Simulation summary

Crystal & Space group & Case & measured & Method & Result \\
\hline
tetragonal Mn4Li2Se5 & I-4 & - & - & r2SCAN+rVV10 & maximum altermagnetic spin splitting 0.18 eV; average AM spin splitting 0.042 eV; stabilization energy of the best altermagnetic state over the best non-altermagnetic state 0.7 meV per magnetic atom \\
trigonal Na2TeBr6 & P-31m & - & - & HSE06 & computed electronic band gap 3.0 eV \\
perovskite RbMnF3 & Pm-3m & - & Curie-Weiss temperature -136 K & r2SCAN+U fit to orders & width of the magnon spectrum from mapping the energies of magnetic orders onto a spin model 11 meV; paramagnetic Curie temperature θp by total-energy mapping of magnetic orders -116 K; magnon speed from a fit to the energies of magnetic configurations 4.1 km s⁻¹; molecular-field Néel point (fit to ordered spin states) 106 K \\
Ta4SiH5 & P4/nmm & - & - & r2SCAN & magnetic moment per atom 0.0 μB/atom \\
tetragonal Ta2Eu3O3N4 & I4/mmm & - & - & PBE & calculated density 9.12 g/cc; energy relative to competing phases 60 meV/atom; crystal binding energy relative to isolated atoms 6.25 eV/atom; DOS(EF) 1.08 per eV per atom \\
Cs2Pd3F12 & P-4m2 & - & - & r2SCAN & calculated density 4.47 g/cc; crystal binding energy relative to isolated atoms 3.22 eV/atom; DOS(EF) 0.361 per eV per atom \\
orthorhombic Ir5VScB3 & Cmmm & - & - & PBE & magnetic moment per atom 0.0 μB/atom \\
orthorhombic Cd3Cs2GeAs4 & C222 & - & - & HSE06 & computed Eg^dir 0.57 eV \\
CsEuCl3 & Pnma & - & - & r2SCAN+rVV10 & magnetic moment per atom 1.4 μB/atom \\
triclinic W3CuTeI5 & P-1 & - & - & r2SCAN & calculated density 7.02 g/cc; energy relative to competing phases 38 meV/atom; crystal binding energy relative to isolated atoms 3.82 eV/atom \\
tetragonal AgLi2F6 & P4_2/mnm & double counting: following, kelvin: 600 & - & PBEsol+DMFT at 600 K, paramagnetic & Eg (DMFT, paramagnetic) 0.0 eV; DMFT mass enhancement 3.2; linear specific-heat coefficient γ (DMFT, per f.u.) 19.5 mJ/(mol K²); largest long-lived local moment along one axis in paramagnetic DMFT 0.7 μB; largest instantaneous local magnetic moment along one axis from DMFT 1.16 μB \\
orthorhombic Zn2Ir2Ca3Si4 & Immm & - & - & r2SCAN & rigidity modulus 67 GPa; modulus of elasticity 165 GPa \\
defect chalcopyrite Ga2CdSe4 & - & - & volume 25.28 Å³/atom (diffraction) & r2SCAN & atomic volume 26 Å3/atom \\
monoclinic Cr2F5 & C2/c & - & - & r2SCAN & calculated density 3.70 g/cc; energy relative to competing phases 28 meV/atom; crystal binding energy relative to isolated atoms 4.55 eV/atom \\
IrTeBr & F-43m & - & - & optB86b-vdW & atomic volume 27 Å3/atom \\
Ti4TaP5 & P-6m2 & - & - & r2SCAN & rigidity modulus 104 GPa; modulus of elasticity 255 GPa \\